Computed values

Experimentally, unstrained Si3N4 (P31c) has an optical gap of 5.6 eV (powder, diffuse reflectance edge). DFT (PBE) gives alpha-Si3N4 (space group P31c) (+1% biaxial strain in the (0001) plane) a computed bandgap of 4.47 eV.